{"formula": "tetragonal CdBeS2", "sg": "I-42d, tetragonal", "xc": "hybrid DFT (HSE06)", "volume [Å³ per atom]": 19.0}
{"formula": "cubic La6Ni6P16S", "sg": "I-43m, cubic", "xc": "DFT (r2SCAN)", "volume [Å³ per atom]": 18.2}
{"formula": "Cu2BeO2", "sg": "I4/mmm", "xc": "r2SCAN+U", "volume [Å³ per atom]": 12.9}
{"formula": "cubic ScTiNi2", "sg": "Fm-3m, cubic", "xc": "DFT (r2SCAN)", "volume [Å³ per atom]": 14.4}
{"formula": "cubic hafnium(IV) nitride", "xc": "hybrid DFT (HSE06)", "volume [Å³ per atom]": 10.7, "expt.": "volume 10.75 Å³/atom (diffraction)"}
{"formula": "orthorhombic Lu2Ir5InB2", "sg": "Cmmm, orthorhombic", "xc": "DFT (r2SCAN)", "volume [Å³ per atom]": 14.8}
{"formula": "trigonal TmAgTe2", "sg": "P3m1, trigonal", "xc": "r2SCAN+rVV10", "volume [Å³ per atom]": 30.6}
{"formula": "orthorhombic Tl2TaNbO6", "sg": "Imma, orthorhombic", "xc": "hybrid DFT (HSE06)", "volume [Å³ per atom]": 15.1}
{"formula": "hexagonal YNiCu4", "sg": "P-6m2, hexagonal", "xc": "DFT (r2SCAN)", "volume [Å³ per atom]": 14.2}
{"formula": "rhombohedral Sc2HfTiN4", "sg": "R-3m, rhombohedral", "xc": "DFT-PBEsol", "volume [Å³ per atom]": 10.7}
{"formula": "silver(I) iodide-IV", "xc": "r2SCAN+rVV10", "volume [Å³ per atom]": 31.1, "expt.": "AgI (P6mm): volume 34.45 Å³/atom (diffraction)"}
{"formula": "triclinic Ag3Cd3Ga11Te20", "sg": "P1, triclinic", "xc": "r2SCAN+rVV10", "volume [Å³ per atom]": 31.2}